Calculated properties

SevenNet-0 (machine-learned potential) gives LaNdB$_8$C$_4$ in I4/mmm (remark: not the ground state; doubtful: it relaxed to a cell whose proportions differ from the given one's by over 8%) a bulk modulus K of 203 GPa.
PET-MAD-S 1.6 (machine-learned potential) gives W$_2$MoSi$_5$Ge in C2 a bulk modulus K of 193 GPa.
MACE-MPA-0 (machine-learned potential) predicts that Sc$_3$BiO$_6$ in R3 has a bulk modulus K of 146 GPa.
DFT-PBE predicts that CdZn$_4$STe$_4$ in Imm2 has a bulk modulus K of 45 GPa.
r2SCAN+D4 predicts that Al4TeSSe2 in P3m1 has a bulk modulus K of 28 GPa.
PET-OMAD-S (machine-learned potential) gives ZrSiC$_2$ in P6$_3$mc a bulk modulus K of 158 GPa.
SevenNet-l3i5 (machine-learned potential) gives Mg$_3$CdO$_4$ in Pm$\bar{3}$m a bulk modulus K of 157 GPa.
PBE+D3(BJ) predicts that PI$_3$ in R$\bar{3}$ has a bulk modulus K of 8 GPa.
DFT-PBE gives Sr2F3Cl in R3m a bulk modulus K of 38 GPa.
MACE-MPA-0 (machine-learned potential) gives Ni$_3$Cu$_2$Ag$_3$Sn$_4$ in P2/m a bulk modulus K of 67 GPa.
PBEsol+D3 predicts that ZnO in F-43m has a bulk modulus K of 131 GPa. Experiment gives ZnO (zincite, P63mc) a bulk modulus of 142.6 GPa (single crystal, 298 K, adiabatic, constant electric field).
DFT-PBE gives BaSr$_2$Ti$_2$SnO$_9$ in P3m1 a bulk modulus K of 156 GPa.
SevenNet-0 (machine-learned potential) predicts that Cu$_4$In$_3$AlO$_8$ in P2/m has a bulk modulus K of 132 GPa.
PET-OMat-S (machine-learned potential) predicts that Mg2Si in Fm-3m has a bulk modulus K of 61 GPa. In the lab, Mg2Si (Fm-3m) shows a bulk modulus of 55 GPa.
PET-OMAD-S (machine-learned potential) gives RuCuAl4 in I422 a bulk modulus K of 98 GPa.
DFT (LDA) predicts that In$_2$SeS in P$\bar{3}$m1 has a bulk modulus K of 33 GPa.
PET-MAD-S 1.6 (machine-learned potential) gives Si$_3$GeSn$_2$ in I$\bar{4}$m2 a bulk modulus K of 64 GPa.
GFN1-xTB (tight binding) predicts that InGa4AlN6 in P3 has a bulk modulus K of 95 GPa.
PET-OMat-S (machine-learned potential) predicts that Li$_8$Na$_4$HgPb$_3$ in Pm$\bar{3}$m has a bulk modulus K of 20 GPa.
PET-OMAD-S (machine-learned potential) gives Bi$_4$Sb$_3$As in R3m a bulk modulus K of 40 GPa.
SevenNet-0 (machine-learned potential) gives Hf$_3$Fe$_3$Pb$_2$Ge in P$\bar{6}$ a bulk modulus K of 102 GPa.
MACE-MPA-0+D3(BJ) (machine-learned potential) gives MgCdAl$_3$GaO$_8$ in R3m a bulk modulus K of 178 GPa.
PET-OMat-S (machine-learned potential) predicts that Mg$_3$ZnCd$_2$Te$_6$ in P31m has a bulk modulus K of 35 GPa.
Stillinger-Weber (force field) gives Cd4SSeTe2 in Pmm2 a bulk modulus K of 48 GPa.
MACE-MPA-0+D3(BJ) (machine-learned potential) predicts that HfZrO$_4$ in I$\bar{4}$m2 has a bulk modulus K of 163 GPa.
PET-OMat-S (machine-learned potential) gives Cu$_3$Ru in Pm$\bar{3}$m a bulk modulus K of 156 GPa.
SevenNet-0 (machine-learned potential) gives Li$_2$CuAuO$_2$ in Fmmm a bulk modulus K of 67 GPa.
PET-OMat-S+D3(BJ) (machine-learned potential) gives Cd$_2$Hg$_2$SeTe$_3$ in Cm a bulk modulus K of 40 GPa.
DFT-PBEsol gives ScInN$_2$ in Pmmn a bulk modulus K of 194 GPa.
PET-OMat-S+D3(BJ) (machine-learned potential) gives SnPtS$_2$Se$_2$ in Pm a bulk modulus K of 52 GPa.
PET-OMAD-S (machine-learned potential) predicts that ZrTa$_4$C$_5$ in Immm has a bulk modulus K of 288 GPa.
PET-OMat-S (machine-learned potential) predicts that L12 CuNi$_3$ has a bulk modulus K of 192 GPa.